Computed values

We ran LDA on MnNi₂Co in P2/m (remark: doubtful) and found that its volume is 10.0 A^3/atom.
We ran r2SCAN on MoVTaC₂ in R3m (+1.5% strain applied along the [1-100] axis) and found that its volume is 11.6 A^3/atom.
We ran r2SCAN on InSc₅N₆ in P2/m (+2% strain applied along the [010] axis) and found that its volume is 11.7 A^3/atom.
When Cu₂CN₂ in I4/mmm ((100) plane strained biaxially by -1.5%) is calculated with vdW-DF-cx, the volume is 12.0 A^3/atom.
When hedenbergite (FeCaSi₂O₆) (-1.5% strain applied along the [001] axis) is calculated with PBEsol, the volume is 11.0 A^3/atom. Measurements on unstrained FeCaSi2O6 (C2/c) find a volume of 11.25 Å³/atom (diffraction).
We ran MACE-MPA-0 (machine-learned potential) on ordered Ba₀.₅Sr₀.₅HfO₃ in P4/mmm and found that its volume is 14.5 A^3/atom.
We ran PBE on BiTiO3 in Pm-3m and found that its volume is 12.5 A^3/atom.
When CoAl3 in P4/mmm (-1.2% uniaxial strain along [100]) is calculated with PET-OMat-S (machine-learned potential), the volume is 14.1 A^3/atom.